Simulation summary

r2SCAN+rVV10 run on SnGe₇(311) slab (space group P4̄3m) finished: γ_surf = 1.12 J/m²
r2SCAN+U run on Ba3PtV4(PO4)8 (space group P1) (remark: the magnetic order is undecided) finished: magnetic polarization J = 0.04 T
r2SCAN+U run on V2MoO8 (space group P21/m) finished: mean atomic volume = 13.3 Å³ per atom [measured: V2MoO8 (Cmm2): volume = 13.18 Å³/atom (diffraction)]
r2SCAN+rVV10 run on KAlTa₄Te₄ (space group C222) finished: net magnetization = 0.00 μ_B/atom
r2SCANh run on Cu₁₇In₉Ga₉RhO₃₆ (space group P3m1) finished: net magnetization = 0.00 μ_B/atom
r2SCAN run on spinel ZnIn₂O₄ finished: ΔH_f = -1.76 eV atom⁻¹
r2SCAN run on Zr₅BSb₃ (space group P6₃/mcm) finished: ΔH_f = -0.89 eV atom⁻¹
r2SCAN+rVV10 run on Sr₂BiO₄(130) slab (space group Pbam) finished: γ_surf = 0.78 J/m²